(11-20) hexagonal Zr2Se surface (P63/mmc, no. 194), 5.2 Å thick layer by PBEsol → vacuum work function 3.66 eV
monoclinic BaCu2InSeS3 (Cm, no. 8) by r²SCAN → crystal density 4.990 g/cc, mean nearest-neighbor separation 2.505 Å, length of lattice vector a 8.406 Å, unit-cell edge length b 9.345 Å, lattice parameter c 6.288 Å, conventional unit cell angle β 131.7 deg
dittmarite-type KH2NiPO5 by LDA → calculated band-gap energy 1.01 eV
orthorhombic strontium metasilicate (SrSiO3) (Pna21, no. 33), (010) surface plane, 16.9 Å thick layer by optB86b-vdW → calculated min. direct gap 3.663 eV
tetragonal Hf3Ge2 (P4/mbm, no. 127), iridium at the germanium position (Ir_Ge), sublattice concentration 1/12 by HSE06 → mean density of states in a window of roughly ±0.4 eV centred on EF 0.507 states/eV per atom
hexagonal barium titanate (P63/mmc, no. 194), bismuth at the titanium position (Bi_Ti) (site 1 of 2), sublattice concentration 1/6 by HISS (remark: doubtful) → calculated maximum bandgap in the neighbourhood of the Fermi energy 1.252 eV [experimental value: undoped BaTiO3 (perovskite, P4mm): band gap = 3.3 eV (approximate)]
cubic Fe11Si5 (Pm-3m, no. 221), germanium at the iron position (Ge_Fe) (next to 8 Fe), sublattice concentration 1/22 by r²SCAN → mean density of states in a window of roughly ±0.4 eV centred on EF 0.569 states/eV per atom, spin polarization near the Fermi level 27.39 %, total spin moment per cell 20.88 μB, max. atomic spin moment ms 2.868 μB
orthorhombic Sr2CaMoN4 (Pmn21, no. 31), neutral calcium vacancy (V_Ca), 32-atom cell, chemical potentials of the pure elements by HSE06 (remark: doubtful: it includes the strain energy of another functional's geometry) → formation energy E_f 6.07 eV
CaTiF6 (C2/m) by HSE06 → average volume per atom 17.6 Å3/atom [experimental value: CaTiF6 (R-3m): volume = 16.99 Å³/atom (diffraction)]
monoclinic HfTa2Nb2C5 (C2/m, no. 12), nitrogen at the carbon position (N_C) (next to 1 Hf, 2 Nb and 3 Ta), sublattice concentration 1/15 by PBEsol → mean density of states in a window of roughly ±0.4 eV centred on EF 0.308 states/eV per atom
monoclinic Fe4ZnGa (C2/m, no. 12) by SevenNet-0 (machine-learned potential) → average volume per atom 12.3 Å3/atom
rhombohedral Ca4AuAg2In (R-3m, no. 166), cadmium at the gold position (Cd_Au), sublattice concentration 1/4 by HSE12 → mean density of states in a window of roughly ±0.4 eV centred on EF 0.416 states/eV per atom
AgPdAuSn4 (P2/m) by HSE06 (remark: doubtful: it includes the strain energy of another functional's geometry) → ΔHf -0.19 eV per atom
tetragonal Sr2Pt3InGe4 (P-4m2, no. 115), neutral platinum antisite on the germanium site (Pt_Ge) (site 2 of 3), 30-atom host supercell by r²SCAN → mean density of states in a window of roughly ±0.4 eV centred on EF 0.399 states/eV per atom
tetragonal Nb3Au2 (I4/mmm, no. 139), lanthanum at the niobium position (La_Nb) (next to 5 Au and 9 Nb), sublattice concentration 1/15 by HSE06 → energy of substitution 1.53 eV
Pt3Pd (P63/mmc), (10-10) surface, 9.4 Å film by r2SCAN+D3(BJ)-ATM → calculated band-gap energy 0.00 eV